DFT results

DFT-PBEsol run on AuRbCsCl [F4̄3m, #216] (remark: without LO-TO splitting) finished: highest optical phonon frequency at Γ = 87 cm^-1
DFT-r2SCAN run on InAl3PAs3 [Pmm2] finished: largest As–ligand distance in the first coordination shell = 2.604 Å
optB88-vdW run on TaBiSr₂O₆ [R3̄, #148] finished: directionally averaged hole effective mass (harmonic mean) = 0.521 mₑ
N12 run on Pb₂Ge₂SeSTe₂ [Pm, #6] (remark: doubtful) finished: directionally averaged hole effective mass (harmonic mean) = 0.330 mₑ
DFT-r2SCAN run on Al2In2AsBi3 [Pmm2] finished: density = 6.283 g/cm3, average distance from each atom to its closest neighbor = 2.674 Å, cell parameter a = 4.524 Å, b lattice parameter = 9.005 Å, cell parameter along the c axis = 6.393 Å, mean Al–neighbor distance (4 nearest neighbors) = 2.703 Å
DFT-PBEsol run on Al₃B₄N₇ [R3m, #160] finished: electron effective mass m* = 0.42 mₑ
DFT-PBEsol run on Hg₂Ag₂P₂Se₅S₃ [P1, #1] (remark: doubtful) finished: average electronic part of the relative permittivity = 9.626, mean long-wavelength refractive index = 3.103
DFT-r2SCAN run on Cd₃S₂Se [Immm, #71], pressure: 1 GPa finished: volume = 21 A^3/atom
vdW-DF-cx run on MgO, biaxially strained by +3.6% in the (110) plane, cell otherwise fixed finished: total energy per atom referenced to zero strain = 27.95 meV per atom, mean in-plane stress (negative in compression) = 11.99 GPa
DFT-HSE06 run on HgBiOSe [C2] finished: computed E_gap = 1.5 eV
DFT-PBEsol run on HfSiGe₂O₈ [C2/m, #12] finished: directionally averaged hole effective mass (harmonic mean) = 1.587 mₑ, G_Hill = 130.7 GPa, Young's modulus (Voigt–Reuss–Hill average) = 331.1 GPa, VRH Poisson's ratio = 0.266, polycrystalline P-wave velocity = 7.748 km s⁻¹
DFT-r2SCAN run on TiGeO4 [I-4m2] (remark: without LO-TO splitting) finished: highest optical phonon frequency at Γ = 762 cm^-1
DFT-HSE06 run on Heusler Co₂MnGe finished: computed E_gap = 0.0 eV [measured: band gap = 0 eV (L21 Heusler, metallic, no gap)]
PET-MAD-S 1.6+D3(BJ) (machine-learned potential) run on WSCl4 [P-1], at 2 GPa (remark: without LO-TO splitting) finished: highest optical phonon frequency at Γ = 575 cm^-1
DFT (LDA) run on InSc₃O [Pm3̄m, #221] finished: heat of formation = -1.8 eV per atom
DFT-PBEsol run on GaAlZn₃CdAg₂S₈ [P1, #1] finished: lowest zone-centre optic mode frequency (negative when imaginary) = 43.52 cm^-1, average electronic part of the relative permittivity = 6.372, mean long-wavelength refractive index = 2.524
DFT-r2SCAN run on GaCu₃Sr [I4mm, #107] finished: average DOS within approximately ±0.2 eV of the Fermi level = 0.423 states/eV per atom
DFT-PBEsol run on ZnNiRhCa₂ [Cm, #8] finished: average DOS within approximately ±0.4 eV of the Fermi level = 0.538 states/eV per atom, frequency of the highest optical mode at Γ in the computed cell = 231.8 cm^-1
DFT-r2SCAN run on Al₅Ru₃ [P2/m, #10] finished: computed E_gap = 0.0 eV
TPSS run on CuPd₂Sn [Fm3̄m, #225] (remark: doubtful: it includes the strain energy of another functional's geometry) finished: heat of formation = -0.4 eV per atom
RS-DDH run on Ga₃GdO₆ [R3, #146], -1.2% [0001] uniaxial strain finished: net magnetization = 0.7 μ_B/atom
DFT-PBEsol run on IrTi₂B₂ [P4/mbm, #127] (remark: without LO-TO splitting) finished: highest optical phonon frequency at Γ = 716 cm^-1
DFT-r2SCAN run on RuW₃ [Immm, #71] finished: lowest zone-centre optic mode frequency (negative when imaginary) = 99.21 cm^-1
mBJ run on half-Heusler IrTiAs, pressure: 8 GPa finished: computed E_gap = 1.3 eV
DFT-r2SCAN run on defect chalcopyrite Ga₂MnS₄, (001)-plane biaxial strain: +1.5% finished: volume = 22 A^3/atom [measured: unstrained Ga2MnS4 (C2/c): volume = 20.77 Å³/atom (diffraction)]
r2SCAN+SOC run on InZn₂N [R3̄m, #166] finished: heat of formation = 0.1 eV per atom
DFT-r2SCAN run on Al₂Sc₂InYN₆ [Cm, #8], sheared by +3% between the [001] and [010] axes finished: total energy per atom referenced to zero strain = 5.308 meV per atom, tangential stress = 5.086 GPa
rVV10 run on NiSiS₃ [C2/m, #12] finished: electron effective mass m* = 0.62 mₑ
DFT-r2SCAN run on TlCs₄I₄Cl [I4, #79], +0.8% [100] uniaxial strain finished: lowest zone-centre optic mode frequency (negative when imaginary) = 23.22 cm^-1
DFT-r2SCAN run on Pt3P2 [P-4m2] finished: computed E_gap = 0.0 eV
DFT-HSE06 run on VInO₄ [Cmcm, #63], (100)-plane biaxial strain: +0.75% finished: computed minimum direct band gap = 4.716 eV
DFT-PBEsol run on Ga₅InN₅Sb [P3m1, #156] finished: heat of formation = -0.3 eV per atom